DFT results

Formula	Space group	System	Functional	Result	experimental value
tungsten ditelluride	No. 31	-	r2SCAN+D3	formation energy -0.11 eV per atom	formation enthalpy -38 kJ/mol (single crystal, 298.15 K, fluorine combustion calorimetry)
rutile MgF2	P42/mnm	-	optB88-vdW	elastic stiffness constant C33 199 GPa; elastic stiffness constant C44 53.9 GPa; elastic stiffness constant C66 95.4 GPa	C33 201 GPa (single crystal), C44 55.2 GPa (single crystal, 298 K, ultrasonic pulse), C66 97.8 GPa (single crystal, 298 K, ultrasonic pulse)
CsBi3Se5	No. 62	-	optB88-vdW	calculated energy gap 0.98 eV	-
indium antimonide	-	on the r2SCAN+rVV10 structure	DD-r2SCANH	calculated direct band gap 0.35 eV	band gap 0.23 eV (zinc blende, literature experimental data extrapolated to 0 K)